Computed values

1. SnGeSb4Se8 [P2/m]: r²SCAN formation enthalpy -0.06 eV atom⁻¹
2. B2 ScMg [Pm-3m]: SCAN atomic volume 23.2 Å^3/atom
3. CuCoTi2 [Pm], on the lattice of Zr2CoCu: GGA-PBEsol electronic DOS in a window of about ±0.2 eV centered on the Fermi energy 1.109 states/eV per atom, average band velocity magnitude at E_F 1.798 10⁵ m/s
4. Bi-I, at 6 GPa: SevenNet-l3i5 (machine-learned potential) (remark: without LO-TO splitting) maximum zone-center phonon frequency (no LO-TO splitting) 77 cm-1; vs experimental value: Bi (rhombohedral (A7), R-3m) at ambient pressure: highest zone-centre phonon = 98 cm⁻¹ (Raman)
5. LiInTe2 [P3m1]: GGA-PBEsol lowest optical phonon frequency at Γ (imaginary shown as negative) 22.78 cm-1
6. AgNi [R-3m]: MS2 electronic DOS in a window of about ±0.2 eV centered on the Fermi energy 0.571 states/eV per atom, average band velocity magnitude at E_F 4.364 10⁵ m/s, spin polarisation near the Fermi level -51.45 %, largest single-site spin moment (m_max) 1.013 μB
7. ScInNa2F6 [Fm-3m]: GGA-PBEsol volumetric mass density 2.958 g/cm^3, mean nearest-neighbour (NN) spacing 2.286 angstrom, a 8.954 angstrom, Na-site bond length averaged over the 12 nearest neighbours 3.174 angstrom
8. YAlGa2N4 [Pm]: GGA-PBE lowest optical phonon frequency at Γ (imaginary shown as negative) 111.8 cm-1, direction-averaged optical dielectric constant 6.175
9. GaGeSiO6 [P2], +1.5% biaxial strain in the (010) plane: LDA a 5.318 angstrom, lattice constant b 5.796 angstrom, c-axis lattice parameter 5.366 angstrom, volumetric mass density 3.039 g/cm^3, mean nearest-neighbour (NN) spacing 1.666 angstrom, minimum first-shell distance around Si 1.604 angstrom
10. SnTiSr2O6 [I4/m], at 2.5 GPa: GGA-PBEsol calculated E_g 3.19 eV
11. GaTlCs2F6 [Fm-3m]: PET-OMAD-S (machine-learned potential) bulk modulus K 42 GPa
12. Ni6PtMn [Fm-3m], +1.5% uniaxial strain along [001]: GGA-PBEsol (remark: doubtful) spin polarisation near the Fermi level -47.29 %
13. zinc-blende CdTe [F-43m], +2.4% biaxial strain in the (001) plane, other dimensions held: PET-OMAD-S (machine-learned potential) (remark: without LO-TO splitting) maximum zone-center phonon frequency (no LO-TO splitting) 132 cm-1; vs experimental value: unstrained CdTe (F-43m): highest zone-centre phonon = 141 cm⁻¹ (Raman scattering)
14. Pb3AsPO8 [R3m]: LDA atomic volume 13.4 Å^3/atom
15. FeRuBi2O6 [R3], -1.5% uniaxial strain along [0001]: GGA-PBE average lateral strain 0.326 %
16. ZrHfCN [R3m]: revTPSS electronic DOS in a window of about ±0.2 eV centered on the Fermi energy 0.242 states/eV per atom, average band velocity magnitude at E_F 8.503 10⁵ m/s
17. Y2Ba3O6 [I4/mmm]: GGA-PBEsol volumetric mass density 5.668 g/cm^3, mean nearest-neighbour (NN) spacing 2.279 angstrom, a 4.342 angstrom, c-axis lattice parameter 21.32 angstrom, Y-site bond length averaged over the 5 nearest neighbours 2.187 angstrom
18. L12 Zn3Mn [Pm-3m], spins alternating (110) planes: GGA-PBE magnetic moment 0.00 μ_B/atom
19. Na2Si2O5 [Ccc2]: r²SCAN conduction-band effective mass 0.51 m_e
20. WTiCs2I6 [P-3m1]: r²SCAN (remark: doubtful: it includes the strain energy of another functional's geometry) formation enthalpy -0.93 eV atom⁻¹
21. NaFeF3 [Cmcm], spins alternating (010) planes: r²SCAN largest single-site spin moment (m_max) 3.479 μB; vs experimental value: NaFeF3 (Pnma): ordered moment = 4.25 μB (for Fe, at 2 K, by neutron diffraction, on a powder)
22. ordered PbHf0.5Ti0.5O3 [Pmm2], -0.75% uniaxial strain along [010]: GGA-PBE maximum first-shell Ti–neighbour separation r_max 2.061 angstrom, average lateral strain 0.349 %
23. LuNi2Si2 [I4/mmm], -3% biaxial strain in the (001) plane, other dimensions held: PET-MAD-S 1.6 (machine-learned potential) (remark: without LO-TO splitting) maximum zone-center phonon frequency (no LO-TO splitting) 440 cm-1
24. CdTeMoO6, sheet, -1.5% uniaxial strain in its plane, at right angles to a shortest lattice vector: GGA-PBEsol ΔE vs. the undeformed cell 0.285 meV atom⁻¹, σ_2D (uniaxial, tensile positive) -0.451 N/m